Simulation summary

Q: What does SCAN give for HCdOCl (space group P63mc)?
A: The mean atomic volume is 15 Å3/atom.
When HCdOCl (P63mc) is measured, the volume is 14.87 Å³/atom (diffraction).

Q: What does PBE give for YBiCr2O6 (space group R3) (+2.4% biaxial strain in the (0001) plane)?
A: The mean atomic volume is 13 Å3/atom.

Task: estimate the PBE result for Hf₂MoN₄Nb (space group P3m1, No. 156) (+0.8% (0001) biaxial strain).
Answer: mean atomic volume 11 Å3/atom

Task: estimate the MACE-MPA-0 (machine-learned potential) result for Ag₂Al₂CuIr (space group P4̄m2, No. 115).
Answer: mean atomic volume 18 Å3/atom